Calculated properties

[DFT (r2SCAN)] hexagonal manganese disilicide (#181): volume = 11.5 Å³ per atom
[DFT (PBEsol)] rhombohedral Ni3Ba (#166), uniaxially strained by +1% along [0001]: volume = 18.8 Å³ per atom
[PET-OMat-S (machine-learned potential)] orthorhombic manganese distannide (#58) (remark: not the ground state): volume = 22.7 Å³ per atom; vs observed: MnSn2 (I4/mcm): volume = 19.94 Å³/atom (157 K, diffraction)
[PET-OMAD-S+D3(BJ) (machine-learned potential)] orthorhombic muriate of potash (#63): volume = 35.7 Å³ per atom; vs observed: KCl (Fm-3m): volume = 31.15 Å³/atom (diffraction)
[SevenNet-l3i5 (machine-learned potential)] monoclinic SnSr2O2SeS (#8): volume = 21.3 Å³ per atom
[OFR2] Pt7Cu (Fm-3m): volume = 14.7 Å³ per atom; vs observed: volume = 14.77 Å³/atom (diffraction)
[rVV10] monoclinic AlSiTe3 (#12): volume = 30.1 Å³ per atom
[DFT (PBEsol)] cubic Cu5Sr (#216): volume = 14.9 Å³ per atom; vs observed: Cu5Sr (P6/mmm): volume = 16.21 Å³/atom (diffraction)